tetragonal MnLa2O4 [I4/mmm] / MACE-MPA-0 (machine-learned potential) (remark: doubtful: it relaxed to a cell whose proportions differ from the given one's by over 8%) / cell volume per atom: 15.3 Å3/atom
orthorhombic Ti2HfGeO8 [Immm] / PBEsol / cell volume per atom: 10.6 Å3/atom
A15 AlMo3 [Pm-3n] / PET-OMat-S (machine-learned potential) / cell volume per atom: 15.3 Å3/atom
trigonal ScGe2GaSe5 [P3m1] / r2SCAN+rVV10 / cell volume per atom: 23.5 Å3/atom
AuBe [P213] / SG4 / cell volume per atom: 12.6 Å3/atom; vs experiment: volume = 12.71 Å³/atom (diffraction)
tetragonal Cu2PdFe [P4mm] / r2SCAN+rVV10 / cell volume per atom: 12.5 Å3/atom
orthorhombic ZnMgSSe [Pmm2], (001)-plane biaxial strain: +2% / MS0 / cell volume per atom: 23.2 Å3/atom
monoclinic TiZrTe6 [Pm] / LDA / cell volume per atom: 27.1 Å3/atom
trigonal Ga2In2N3As [P3m1] / optB86b-vdW / cell volume per atom: 16.3 Å3/atom
orthorhombic YBa [Pmmn] / PBEsol / cell volume per atom: 38.9 Å3/atom
orthorhombic scandium digermanide (ScGe2) [Cmcm], uniaxially strained by +1.2% along [001] / LDA / cell volume per atom: 17.3 Å3/atom
tetragonal KRb5O2Te [P4/mmm] / SevenNet-l3i5 (machine-learned potential) / cell volume per atom: 39.4 Å3/atom
orthorhombic ZnMgO2 [Cmmm], (001)-plane biaxial strain: +1% / rigid-ion Morse (force field) / cell volume per atom: 12.5 Å3/atom
orthorhombic Pt2CsFr3H4 [Amm2] / HSE06 / cell volume per atom: 28.1 Å3/atom
hexagonal Zr2S [P63/mmc] / LDA / cell volume per atom: 19.2 Å3/atom
zincblende mercury selenide, (111)-plane biaxial strain: -3% / PET-OMat-S (machine-learned potential) / cell volume per atom: 29.7 Å3/atom; vs experiment: unstrained HgSe (F-43m): volume = 27.98 Å³/atom (diffraction)